{"formula": "Pd₂NbZr₃", "case": "(110)-oriented film, approx. thickness: 10 Å, orientation: {110} (parent cubic basis), substitution: Pt for outermost Pd", "xc": "DFT-PBEsol", "mean distance to the nearest neighbour [Å]": 2.750, "height between the outermost atoms [Å]": 7.552, "distance from a replaced site to the nearest atom of the rest of the film [Å]": 2.687}
{"formula": "Mg4IrRh3", "sg": "R-3m", "xc": "SevenNet-l3i5 (machine-learned potential)", "formation energy [eV/atom]": -0.43}
{"formula": "Ba2Zr3O8", "sg": "C2/m", "xc": "hybrid DFT (HSE06)", "calculated widest gap near the Fermi level [eV]": 5.491, "calculated gap between filled and empty levels [eV]": 5.491}
{"formula": "CdZr", "sg": "P4/nmm", "case": "neutral vacancy on the Cd sublattice (VCd), cell size N_atoms = 36", "xc": "DFT-PBEsol", "density of states within about 0.4 eV of the Fermi level [states/eV per atom]": 0.739}
{"formula": "Sn₂Ag₂La", "sg": "I4/mmm", "case": "(100) facet, 4.5 Å slab", "xc": "r²SCAN+SOC", "work function [eV]": 4.07}
{"formula": "SnPbS₂", "sg": "Pmmn", "case": "(100) facet, 6.2 Å slab", "xc": "TASK", "calculated band gap [eV]": 0.00, "experiment": "bulk SnPbS2 (Pnma): optical gap = 1.05 eV"}
{"formula": "PdLa₃", "sg": "Pnma", "xc": "DFT (r2SCAN)", "density of states within about 0.4 eV of the Fermi level [states/eV per atom]": 1.170}
{"formula": "MgLiCsS₂", "sg": "C2/m", "case": "Br on the S site (BrS) (5-fold site), 1 of 12 replaced", "xc": "DFT-PBEsol", "remark": "doubtful", "substitution energy [eV]": 1.59}
{"formula": "Pd₈Fe", "sg": "I4/mmm", "xc": "DFT-PBEsol", "density of states within about 0.4 eV of the Fermi level [states/eV per atom]": 1.053, "spin polarisation near the Fermi level [%]": -15.82, "largest spin moment on one atom [μB]": 3.346}
{"formula": "PtSnZrS₆", "sg": "Cm", "case": "atomically thin sheet, number of layers: 2", "xc": "r²SCAN+rVV10", "mean electron effective mass [m_e]": 1.19}
{"formula": "C15 TaV2", "sg": "Fd-3m", "case": "Nb substituting for Ta, 1 in 8", "xc": "HSE12", "density of states within about 0.4 eV of the Fermi level [states/eV per atom]": 0.997}
{"formula": "Al₂MgSe₄", "sg": "I4̄2m", "xc": "DFT-PBEsol", "remark": "doubtful", "hole mass (harmonic mean over directions) [m_e]": 0.872}
{"formula": "RhWTi₂", "sg": "P4/mmm", "case": "(110) facet, 4.4 Å slab", "xc": "hybrid DFT (HSE06)", "calculated band gap [eV]": 0.00}
{"formula": "BaCu2Sb2Se6", "sg": "P-1", "case": "(010) surface, 13.6 Å film", "xc": "hybrid DFT (HSE06)", "electron affinity [eV]": 4.56}
{"formula": "W₃NbS₂Se₆", "sg": "Imm2", "case": "neutral Se on the S site (SeS), cell size N_atoms = 24", "xc": "HSE06+D3(BJ)", "density of states within about 0.4 eV of the Fermi level [states/eV per atom]": 0.256}
{"formula": "hexagonal triberyllium dinitride", "case": "(101̄0) facet, 9.8 Å slab", "xc": "N12-SX", "calculated smallest direct gap [eV]": 4.095, "experiment": "Be3N2 (Ia-3): band gap = 3.8 eV (film, ellipsometry)"}